uranium diarsenide in P4/nmm | r²SCAN0 | volume 22.5 Å³/atom; vs experimental value: volume = 21.15 Å³/atom (diffraction)
C14 HfAl2 in P63/mmc | B3LYP | volume 17.5 Å³/atom
molybdenum(III) bromide in Pmmn | r²SCAN0 | volume 31.9 Å³/atom; vs experimental value: volume = 28.53 Å³/atom (diffraction)
NaCl-type thulium(II) telluride, explicit 4f valence electrons | r²SCANh | volume 31.7 Å³/atom; vs experimental value: volume = 31.95 Å³/atom (diffraction)
LuAu2 intermetallic in I4/mmm | GGA-PBE | volume 20.3 Å³/atom
K2Mn(SO4)2·2H2O in P-1 | optB88-vdW | volume 11.8 Å³/atom; vs experimental value: volume = 11.94 Å³/atom (diffraction)
dolerophanite (copper(II) oxysulfate) | BEEF-vdW | volume 12.8 Å³/atom; vs experimental value: volume = 11.94 Å³/atom (diffraction)
YGa in Cmcm | LDA | volume 22.4 Å³/atom; vs experimental value: volume = 23.79 Å³/atom (diffraction)
potassium lead chloride in P21/c | PBE0 (remark: it relaxed far from the starting structure) | volume 28.6 Å³/atom; vs experimental value: volume = 27.44 Å³/atom (diffraction)
cubic zirconium(IV) oxide | LAK | volume 11.3 Å³/atom; vs experimental value: volume = 10.99 Å³/atom (diffraction)
beryl (Be3Al2Si6O18) | optB86b-vdW | volume 11.9 Å³/atom; vs experimental value: volume = 11.63 Å³/atom (diffraction)
Ta4AlC3 in P63/mmc | revTPSS | volume 12.7 Å³/atom; vs experimental value: volume = 12.64 Å³/atom (293 K, diffraction)
I3 K1 O13 V2 in Ima2 | r²SCAN+D4 | volume 14.8 Å³/atom; vs experimental value: volume = 15.30 Å³/atom (293 K, diffraction)
BaTm2CuO5 in Pnma | GGA-PBEsol | volume 12.9 Å³/atom; vs experimental value: volume = 13.39 Å³/atom (diffraction)
brucite MDH in P-3m1 | LAK | volume 8.1 Å³/atom; vs experimental value: volume = 8.20 Å³/atom (diffraction)
ilmenite FeTiO3 in R-3 | optB86b-vdW | volume 10.3 Å³/atom; vs experimental value: volume = 10.53 Å³/atom (diffraction)